Calculated properties

1. Sc3CuO [Cmcm], at 3 GPa: PBEsol computed energy gap 0.00 eV
2. lutetium lithium fluoride (LiLuF<sub>4</sub>) [P2/c, monoclinic]: PBEsol computed energy gap 6.77 eV; vs lab value: LiLuF4 (scheelite, I41/a): band gap 11.0 eV
3. Ag<sub>2</sub>HgSiSe<sub>2</sub>Te<sub>2</sub> [Pm, monoclinic], ε_[001] = -3.6%, uniaxial: HSE06 computed energy gap 0.54 eV
4. Mo<sub>2</sub>VSe<sub>2</sub>Te<sub>4</sub> [P3m1, trigonal], (0001) biaxial strain, ε = -1%: r²SCAN+rVV10 computed energy gap 0.00 eV
5. YSeH [P-6m2, hexagonal]: GW (G0W0@r²SCAN) computed energy gap 2.67 eV
6. Föppl-structure dilithium peroxide, (10-10) biaxial strain, ε = -1.5%: GW (G0W0@HSE06) computed energy gap 6.83 eV; vs lab value: unstrained LiO (P63/mmc): optical gap 3.0 eV (powder, 295 K, UV/Vis diffuse reflectance)
7. Mg<sub>4</sub>Ti<sub>4</sub>FeRu<sub>3</sub>Ni<sub>4</sub> [P-43m, cubic]: r2SCAN computed energy gap 0.00 eV
8. ordered Zr<sub>0.5</sub>Ti<sub>2.5</sub>S<sub>4</sub> [Cmmm, orthorhombic], ε_[001] = +3%, uniaxial: PBEsol computed energy gap 0.00 eV
9. BaCa2GaO4F [I4/mcm], -3% biaxial strain in the (001) plane: GLLB-SC computed energy gap 7.60 eV